Simulation summary

Hf5Pt4Au (P4/mmm); HSE06; theoretical bandgap energy 0.0 eV
tetragonal Au₂Cr (I4/mmm, no. 139); r2SCAN+SOC; theoretical bandgap energy 0.0 eV
trigonal InAu₂PdNi (P3m1, no. 156); HSE06; theoretical bandgap energy 0.0 eV
2H-MoSSe (P63mc); r2SCAN+rVV10; theoretical bandgap energy 0.0 eV [measured: MoSSe (P3m1): optical gap = 1.78 eV (film, 1 layer, 0 K, photoluminescence of the neutral exciton)]